CuGeO₂ (space group P4/nmm) | GGA-PBE | volume 14.6 Å3/atom
NbTiO4 (space group Pmn21) | PET-MAD-S 1.6 (machine-learned potential) (remark: without LO-TO splitting) | ω_max(Γ) 684 cm-1
OPb₆S₅ (space group C2/m) | GGA-PBE | a 21.57 Å | lattice parameter b 4.173 Å | unit-cell edge length c 7.166 Å | ρ 7.743 g/cm3 | avg. NN distance r_NN 2.838 Å | β (conventional cell) 109.3 degrees
D023 Al₃Hf, at 5 GPa | GGA-PBE | density of electronic states g(E) within roughly 0.2 eV on either side of the Fermi level 0.280 states/eV per atom
WMoS4, sheet, +1.5% biaxial strain in its plane | HSEsol | calculated energy band gap 2.14 eV
murashkoite (FeP) | rSCAN | density of electronic states g(E) within roughly 0.2 eV on either side of the Fermi level 0.114 states/eV per atom | maximum atom-resolved spin moment 1.368 Bohr magnetons [expt.: ordered moment = 0.41 μB (MnP type, for Fe, double-helix order)]
CdHgMg₂Se₄ (space group Pmm2) | GGA-PBE | ΔE_f -0.83 eV per atom
Pt6GaSb (space group P4/mmm) | PET-OMAD-S (machine-learned potential) | volume 15.5 Å3/atom
Ba₃O₉Ti₂Zr (space group Pmm2), at 6 GPa | HSE | calculated minimum direct energy gap 3.937 eV
O₄ScTa (space group I-4m2) | GGA-PBE | a 3.954 Å | unit-cell edge length c 10.36 Å | ρ 5.943 g/cm3 | avg. NN distance r_NN 2.006 Å
Cu₂InO₄Sc (space group P-3m1) | PBE+U+D3(BJ)-ATM | compression modulus 130 GPa
CGeSi₂ (space group P3m1), -0.5% biaxial strain in the (0001) plane | PET-OMat-S (machine-learned potential) | energy relative to the unstrained structure 0.335 meV/atom | ⟨σ_∥⟩ (tension positive) -0.682 GPa
Te₄Zr₃ (space group R-3m) | DFT-LDA | density of electronic states g(E) within roughly 0.2 eV on either side of the Fermi level 0.762 states/eV per atom
shandite (Ni₃Pb₂S₂) | SevenNet-l3i5 (machine-learned potential) | volume 18.2 Å3/atom [expt.: volume = 17.51 Å³/atom (diffraction)]
Na3LiS4 (space group P-3m1), -2.4% biaxial strain in the (0001) plane | GGA-PBEsol | (0001) out-of-plane strain 0.824 %
SSeZn₂ (space group P-4m2), -2.4% biaxial strain in the (001) plane, other dimensions held | GGA-PBEsol | static dielectric constant κ 9.1